Crystal	Symmetry	Theory	Remark	Elastic stiffness coefficient c<sub>33</sub> [GPa]	Elastic stiffness coefficient c<sub>44</sub> [GPa]	Elastic stiffness coefficient c<sub>66</sub> [GPa]	expt.
rock-salt LiI	-	HSE06+D3	-	50.3	18.7	18.7	C44 13.5 GPa (300 K)
RuO<sub>2</sub>	Pa-3	rVV10	-	446	154	154	C44 144 GPa (cubic Pa-3, Brillouin scattering)
rutile MnF2	P42/mnm	PBE+D3	D3 may have made this false	154	25.8	66.1	C33 167.6 GPa (rutile, single crystal, resonance frequency), C44 30.9 GPa (rutile, single crystal, resonance frequency), C66 72.08 GPa (rutile, single crystal, 300 K, ultrasonic velocity)
K<sub>2</sub>Cd(CN)<sub>4</sub>	Fd-3m	MS2	-	21.3	2.8	2.8	-
geversite (PtSb<sub>2</sub>)	-	BLYP	-	168	35.5	35.5	C44 59 GPa (pyrite, single crystal, 298 K, ultrasonic pulse-echo)
BaTiSi<sub>3</sub>O<sub>9</sub>	P-6c2	rev-vdW-DF2	-	210	54.7	59.3	-
CaIrO3	Cmcm	r2SCAN+rVV10	-	372	71.7	85.1	-
β-FeB	-	DFT (LDA)	-	582	221	224	-
titanite (CaTiSiO<sub>5</sub>)	C2/c	r2SCANh	-	265	55.5	74.7	-
B2 YMg	-	RPBE	-	51.7	37.6	37.6	C44 39 GPa
Sr	Fm-3m	optB86b-vdW	-	15.3	15.5	15.5	C44 9.9 GPa (from measured phonon spectra)
CaMgSiO<sub>4</sub> olivine	-	PBE0	-	229	62.1	52.4	-